{"formula": "OsP4", "sg": "C2221", "xc": "DD-RSH-CAM", "computed E_gap [eV]": 1.2, "experimental value": "OsP4 (r, CdP4 type, P21/c): band gap 0.4 eV (powder, 300 to 500 K, thermal gap, twice the resistivity activation energy, resistivity vs temperature)"}
{"formula": "cubic BaFeO₃", "sg": "Pm3̄m, no. 221", "xc": "HSE06", "volume [A^3/atom]": 12, "experimental value": "BaFeO3 (R3m): volume 13.08 Å³/atom (293 K, diffraction)"}
{"formula": "Ca₃La₃Al₂GaSi₃", "sg": "C2, no. 5", "xc": "TASK", "near-Fermi-level density of states (DOS, window half-width ≈ 0.4 eV) [states/eV per atom]": 0.388}
{"formula": "CdZn₂HgSe₃Te", "sg": "Cm, no. 8", "xc": "LAK", "remark": "doubtful: it includes the strain energy of another functional's geometry", "mixing energy relative to CdZn₃Se₃Te and CdHg₃Se₃Te in the Cm structure [meV per atom]": 2.377}
{"formula": "Ga7P2As4Sb", "sg": "R3m", "xc": "r2SCAN+rVV10", "remark": "doubtful: the gap is so narrow that the bands may be inverted", "hole effective mass mh* harmonically averaged over directions [m₀]": 0.169}
{"formula": "CoAgTe₄", "sg": "P2/m, no. 10", "case": "at 1 GPa", "xc": "BLYP", "near-Fermi-level density of states (DOS, window half-width ≈ 0.2 eV) [states/eV per atom]": 0.476}
{"formula": "FrLiCuPo2", "sg": "I-4m2", "xc": "HSE06", "volume [A^3/atom]": 33}
{"formula": "Cu2InGaTe4", "sg": "I-42m", "xc": "HSE06", "formation energy from the elements [eV/atom]": -0.4}
{"formula": "W₃Ru", "sg": "Pm3̄n, no. 223", "xc": "r²SCAN", "remark": "without LO-TO splitting", "top zone-centre optical mode [cm⁻¹]": 251}
{"formula": "Ta3C2", "sg": "P4/mbm", "xc": "HSE06", "formation energy from the elements [eV/atom]": -0.2}
{"formula": "As₄Se₃", "sg": "R3̄m, no. 166", "case": "at 4.5 GPa", "xc": "r2SCAN+D3(BJ)", "computed E_gap [eV]": 0.0}
{"formula": "β-Ag₂CdI₄", "sg": "I4̄2m, no. 121", "case": "+1.2% biaxial strain in the (100) plane", "xc": "vdW-DF-cx", "remark": "without LO-TO splitting", "top zone-centre optical mode [cm⁻¹]": 151}
{"formula": "AuC₂N₃", "sg": "Cmcm, no. 63", "case": "+1.2% biaxial strain in the (001) plane", "xc": "HSE06+D3", "computed min. direct gap [eV]": 3.887, "E_strained − E_unstrained [meV per atom]": -0.111, "mean biaxial stress (tension positive) [GPa]": 0.219}
{"formula": "β-SiC", "xc": "PET-OMAD-S+D3(BJ) (machine-learned potential)", "volume [A^3/atom]": 10, "experimental value": "volume 10.35 Å³/atom (diffraction)"}
{"formula": "InBi", "sg": "P4/nmm, no. 129", "case": "+1.6% biaxial strain in the (001) plane", "xc": "rev-vdW-DF2", "average band velocity magnitude at EF [10⁵ m/s]": 6.414, "mean biaxial stress (tension positive) [GPa]": 0.831}
{"formula": "La₂Ni₃P₄", "sg": "P4̄m2, no. 115", "xc": "r²SCAN", "computed E_gap [eV]": 0.0}
{"formula": "SiO₂", "sg": "Ima2, no. 46", "xc": "HSE06", "computed E_gap [eV]": 7.4, "experimental value": "SiO2 (amorphous): band gap 8.9 eV (approximate)"}
{"formula": "AgTlSe₂", "sg": "C2/m, no. 12", "xc": "LDA", "near-Fermi-level density of states (DOS, window half-width ≈ 0.4 eV) [states/eV per atom]": 0.544}
{"formula": "SrPtO₃", "sg": "Imma, no. 74", "xc": "PBEsol", "remark": "doubtful: the gap is so narrow that the bands may be inverted", "electron effective mass [m₀]": 2.16}
{"formula": "AlB2-type TaB₂", "sg": "P6/mmm, no. 191", "xc": "r²SCAN", "volume [A^3/atom]": 9, "experimental value": "volume 8.90 Å³/atom (diffraction)"}
{"formula": "CuAu₂Zn", "sg": "P4/mmm, no. 123", "xc": "MACE-MPA-0 (machine-learned potential)", "G_Hill [GPa]": 24.14, "polycrystalline Young's modulus (Hill) [GPa]": 67.99, "elastic modulus C11 [GPa]": 165.5, "elastic modulus C12 [GPa]": 83.72, "elastic modulus C13 [GPa]": 120.8, "elastic modulus C33 [GPa]": 132.3}
{"formula": "Sr2OI2", "sg": "Ibam", "case": "-1% biaxial strain in the (100) plane", "xc": "HSEsol+SOC", "computed E_gap [eV]": 4.1}
{"formula": "TiMoGeC₃", "sg": "P3m1, no. 156", "case": "-1.6% biaxial strain in the (0001) plane", "xc": "PET-MAD-S 1.6 (machine-learned potential)", "volume [A^3/atom]": 12}
{"formula": "K₂CdSiSe₄", "sg": "I4̄2m, no. 121", "xc": "r²SCAN", "formation energy from the elements [eV/atom]": -1.0}